First-principles data

We ran PBEsol on Sr3V2O8 [R-3m] (-1.2% biaxial strain in the (0001) plane) (remark: without LO-TO splitting) and found that its maximum zone-center phonon frequency (no LO-TO splitting) is 886 cm⁻¹.

We ran PBEsol on ScTiCo<sub>4</sub> [No. 216] (remark: without LO-TO splitting) and found that its maximum zone-center phonon frequency (no LO-TO splitting) is 362 cm⁻¹.

When Mg<sub>4</sub>AuSn [No. 97] is calculated with PET-OMat-S (machine-learned potential) (remark: without LO-TO splitting), the maximum zone-center phonon frequency (no LO-TO splitting) is 245 cm⁻¹.

When Sr2AlNbO6 [Fm-3m] (-1% biaxial strain in the (110) plane) is calculated with r2SCAN (remark: without LO-TO splitting), the maximum zone-center phonon frequency (no LO-TO splitting) is 866 cm⁻¹.

When InVSe<sub>2</sub> [No. 187] ([0001], [1-100] shear strain component = +1.5%) is calculated with MACE-MPA-0 (machine-learned potential) (remark: without LO-TO splitting), the maximum zone-center phonon frequency (no LO-TO splitting) is 284 cm⁻¹.

When Hg<sub>5</sub>Se<sub>2</sub>Te<sub>3</sub> [No. 160] (uniaxial ε_[1-100] = +1.5%, ε<sub>⊥</sub> = 0) is calculated with Stillinger-Weber (force field) (remark: without LO-TO splitting), the maximum zone-center phonon frequency (no LO-TO splitting) is 203 cm⁻¹.

We ran HSE06+D3(BJ) on vulcanite cupric telluride [No. 59] (remark: without LO-TO splitting) and found that its maximum zone-center phonon frequency (no LO-TO splitting) is 220 cm⁻¹.

When Ba<sub>2</sub>BeN<sub>2</sub> [No. 139] is calculated with PBEsol+D3(BJ) (remark: without LO-TO splitting), the maximum zone-center phonon frequency (no LO-TO splitting) is 1211 cm⁻¹.

When wurtzite ZnO [P63mc] (+2.4% biaxial strain in the (10-10) plane) is calculated with r2SCAN (remark: without LO-TO splitting), the maximum zone-center phonon frequency (no LO-TO splitting) is 531 cm⁻¹. Experiment gives unstrained ZnO (P63mc) a highest zone-centre phonon of 551.7 cm⁻¹ (single crystal, 10 K, inelastic neutron scattering).

When SnFBr [No. 12] (at 4 gigapascals) is calculated with rVV10 (remark: without LO-TO splitting), the maximum zone-center phonon frequency (no LO-TO splitting) is 264 cm⁻¹.

We ran r2SCAN on La2PdCuGe2 [P-6m2] (+0.8% uniaxial strain along [1-100]) (remark: without LO-TO splitting) and found that its maximum zone-center phonon frequency (no LO-TO splitting) is 225 cm⁻¹.

When rocksaline MgMoN<sub>2</sub> is calculated with SevenNet-0 (machine-learned potential) (remark: without LO-TO splitting), the maximum zone-center phonon frequency (no LO-TO splitting) is 803 cm⁻¹.